* orthorhombic copper germanate (space group Pmma): r²SCAN+D3(BJ) a 8.190 angstrom, lattice parameter b 2.945 angstrom, unit-cell edge length c 4.841 angstrom, mass density 5.239 g cm⁻³, average nearest-neighbor distance ⟨d<sub>NN</sub>⟩ 1.792 angstrom, average distance from Ge to its 4 nearest neighbors 1.764 angstrom; vs observed: a = 4.796, b = 8.466, c = 2.94 Å (orthorhombic, paramagnetic undimerized, 295 K, Pbmm setting, X-ray and neutron powder diffraction, on the paper's own axes), density 5.11 g/cm³
* B11 AuTi (space group P4/nmm), Zr substitutional on Au, 1 in 16: DFT-r2SCAN near-Fermi-level density of states (DOS, window half-width ≈ 0.4 eV) 0.672 states/eV per atom
* AlAs<sub>3</sub>GaIn<sub>3</sub>P<sub>2</sub> (space group Pm): DFT-PBEsol enthalpy of formation -0.24 eV/atom
* BiF<sub>5</sub>Ni (space group C2/c), Pb substitutional on Bi, 1 in 4: DSH (remark: not the ground state) calculated largest spacing between adjacent energy levels near the Fermi level 5.176 eV, calculated E<sub>gap</sub> (HOMO-LUMO) 2.170 eV, M<sub>tot</sub> per cell 7 μB, maximum local spin moment 1.864 μB